{"formula": "rhombohedral barium metastannate (BaSnO3)", "sg": "R-3", "case": "at 10 GPa", "experiment": "BaSnO3 (cubic perovskite, Pm-3m) at ambient pressure: smallest direct gap = 3.57 eV (single crystal, 300 K, STEM-EELS)", "xc": "QSGW", "theoretical smallest direct gap [eV]": 6.518}
{"formula": "delafossite copper aluminum dioxide", "sg": "R-3m", "case": "+2% uniaxial strain along [1-100]", "xc": "mBJ", "theoretical smallest direct gap [eV]": 3.200}